Task: estimate the r2SCAN meta-GGA result for BaAgO2 (space group P4/mmm).
Answer: E_form -1.62 eV/atom

Task: estimate the DFT (PBEsol) result for tetragonal AuAg4 (space group I4/m) (5 GPa).
Answer: density of states within about 0.2 eV of the Fermi energy 0.257 states/eV per atom

Experiment gives TiO2 (Pnma) a = 9.459, b = 2.958, c = 4.902 Å (diffraction, on the paper's own axes). Experiment gives TiO2 (TiO2-R (ramsdellite), Pnma) at ambient pressure a density of 3.87 g/cm³.
Q: What does HSE06 hybrid DFT give for ramsdellite-type titanium dioxide (5 GPa)?
A: The lattice parameter a is 9.215 angstrom, the lattice parameter b is 2.933 angstrom, the lattice parameter c is 4.779 angstrom, the crystallographic density Dx is 4.107 g/cc, the mean nearest-neighbor separation is 1.864 angstrom and the minimum distance from Ti to its nearest neighbors is 1.852 angstrom.

Task: estimate the rVV10 result for monoclinic Bi3SbS4Te2 (space group Cm).
Answer: E_form -0.39 eV/atom

Task: estimate the DFT (PBEsol) result for triclinic Pd2In (space group P-1).
Answer: density of states within about 0.4 eV of the Fermi energy 0.328 states/eV per atom

Task: estimate the PET-MAD-S 1.6 (machine-learned potential) result for monoclinic Ag5Sn (space group C2) ((100) biaxial strain, ε = -2%) (remark: without LO-TO splitting).
Answer: highest optical phonon frequency at Γ 166 cm⁻¹

Q: What does r2SCAN meta-GGA give for rhombohedral Sb (space group R-3m) (-3% biaxial strain in the (10-10) plane)?
A: The lowest optical-branch frequency at the BZ center (negative for an imaginary mode) is 79.75 cm⁻¹.

Task: estimate the DFT (PBEsol) result for alpha-quartz SiO2 (space group P3221) (+2% biaxial strain in the (0001) plane).
Answer: total energy per atom referenced to zero strain 2.412 meV per atom and avg. in-plane stress (+ = tension) 1.427 GPa

Q: What does r2SCAN meta-GGA give for hexagonal Mg4Pt2GaGe (space group P-6m2)?
A: The computed bandgap is 0.00 eV.

Experiment gives unstrained Ta3Sn (A15, Pm-3n) a band gap of 0 eV (a metal, no gap).
Q: What does r2SCAN meta-GGA give for Ta3Sn (space group Pm-3n) (-1.5% uniaxial strain along [111])?
A: The computed bandgap is 0.00 eV.

Q: What does r2SCAN meta-GGA give for tetragonal ordered Mg0.25Cd0.25Zn0.5S (space group I-42m) ([110] axis strained uniaxially by -0.75%) (remark: without LO-TO splitting)?
A: The highest optical phonon frequency at Γ is 374 cm⁻¹.

Task: estimate the PBEsol+D3(BJ) result for Ca2C3 (space group Pnnm).
Answer: E_form -0.14 eV/atom